Calculated properties

- SiO2 in Fd-3m, +0.5% biaxial strain in the (111) plane: Tersoff (force field) volume 18.3 Å^3/atom [experimental value: unstrained SiO2 (Fd-3m): volume = 15.04 Å³/atom (diffraction)]
- RuFe₃Si₄ in R3, +1% (0001) biaxial strain: PBE volume 11.8 Å^3/atom
- Pt₂NBr in P4̄m2: MACE-MPA-0 (machine-learned potential) (remark: doubtful: it relaxed to a cell whose proportions differ from the given one's by over 8%) volume 17.4 Å^3/atom
- cadmium tin arsenide (CdSnAs₂) in P4̄m2: MACE-MPA-0 (machine-learned potential) volume 29.6 Å^3/atom
- LiNbO3-type manganese titanate, pressure: 4 GPa: PBEsol volume 10.2 Å^3/atom [experimental value: MnTiO3 (R-3) at ambient pressure: volume = 10.89 Å³/atom (diffraction)]
- Cu₅NiSn₂ in Pmm2, -1.2% [001] uniaxial strain: PBEsol volume 13.5 Å^3/atom
- Li₂AuGa in F4̄3m: LDA volume 13.9 Å^3/atom [experimental value: volume = 14.81 Å³/atom (diffraction)]
- Fe₅Pd₄Pt in P4/mmm: PET-OMat-S (machine-learned potential) volume 13.8 Å^3/atom
- rock-salt SrSe in Fm-3m, at 2 GPa: PET-MAD-S 1.6+D3(BJ) (machine-learned potential) volume 29.1 Å^3/atom [experimental value: SrSe (Fm-3m) at ambient pressure: volume = 30.23 Å³/atom (diffraction)]
- HgZn₄Se₄Te in Imm2, +2.4% (001) biaxial strain: PBEsol+D3 volume 24.7 Å^3/atom
- fergusonite LaNbO4 in C2/c, -0.5% biaxial strain in the (010) plane: PBEsol volume 13.5 Å^3/atom [experimental value: unstrained LaNbO4 (C2/c): volume = 13.85 Å³/atom (diffraction)]
- Co3Zn6Al4 in P63/mmc: PBE volume 13.9 Å^3/atom
- AgCu4NiSn2 in R3m, at 4 GPa: PET-OMat-S (machine-learned potential) volume 14.6 Å^3/atom
- AlB2-type vanadium diboride in P6/mmm: LDA volume 7.6 Å^3/atom [experimental value: volume = 7.93 Å³/atom (295 K, diffraction)]
- 2H-SiC in P63mc: PBE volume 10.5 Å^3/atom [experimental value: volume = 10.34 Å³/atom (diffraction)]
- TiClF in P6₃/mmc: PBEsol volume 19.2 Å^3/atom
- WSSe in P3̄m1, +2.4% [11̄00] uniaxial strain: PBE+D3(BJ) volume 18.9 Å^3/atom
- zirconium monoarsenide (ZrAs) in F4̄3m: revPBE volume 28.1 Å^3/atom [experimental value: ZrAs (P63/mmc): volume = 20.16 Å³/atom (diffraction)]
- BaBi3 in Pm-3m: LDA volume 31.6 Å^3/atom
- HfSiO4 in F-43m: r²SCAN volume 23.2 Å^3/atom [experimental value: HfSiO4 (I41/amd): volume = 10.73 Å³/atom (diffraction)]
- In4Ga3BN8 in Pm: GFN1-xTB (tight binding) volume 13.9 Å^3/atom
- TaNbVN₃ in P3m1, pressure: 4 GPa: PBEsol volume 9.7 Å^3/atom
- CdHgAsI in R3m: PBE volume 35.4 Å^3/atom
- NbMoV₂O₈ in Pmmm, +0.8% (001) biaxial strain: SevenNet-l3i5 (machine-learned potential) volume 11.7 Å^3/atom